{"formula": "Ni9Al2Ge", "sg": "P4/mmm", "case": "+2.25% biaxial strain in the (100) plane, other dimensions held", "xc": "r2SCAN meta-GGA", "remark": "doubtful", "N(E) within ~0.4 eV of EF [states/eV per atom]": 0.616, "spin polarisation in the vicinity of the Fermi level [%]": -45.66}
{"formula": "Cu2CN2", "sg": "I4/mmm", "case": "-0.75% biaxial strain in the (100) plane", "xc": "GW (G0W0 from PBE)", "computed band gap [eV]": 1.0}
{"formula": "Sn3TiS4Se4", "sg": "P3m1", "xc": "PET-MAD-S 1.6+D3(BJ) (machine-learned potential)", "lowest optical-branch frequency at the BZ center (negative for an imaginary mode) [cm-1]": 17.38}
{"formula": "tungsten molybdenum nitride W3Mo5N8", "sg": "P-3m1, #164", "case": "-3% biaxial strain in the (0001) plane", "xc": "GGA-PBEsol", "cell volume per atom [Å³ per atom]": 9}
{"formula": "CuCo7", "sg": "P4/mmm", "xc": "MACE-MPA-0 (machine-learned potential)", "cell volume per atom [Å³ per atom]": 11}
{"formula": "cubic perovskite AlYO3", "sg": "Pm-3m, #221", "xc": "MACE-MPA-0+D3(BJ) (machine-learned potential)", "cell volume per atom [Å³ per atom]": 10, "measured": "AlYO3 (P63/mmc): volume = 12.34 Å³/atom (diffraction)"}
{"formula": "paraelectric NbLiO3", "sg": "R-3c, #167", "xc": "HSE03", "computed smallest valence-to-conduction band gap at the same k-point [eV]": 3.595, "measured": "NbLiO3 (R3c): smallest direct gap = 4.0 eV (single crystal, 298 K, direct transition)"}
{"formula": "sodium molybdenum sulfide NaMoS3", "sg": "Pm-3m, #221", "xc": "RPBE+SOC", "N(E) within ~0.2 eV of EF [states/eV per atom]": 0.521}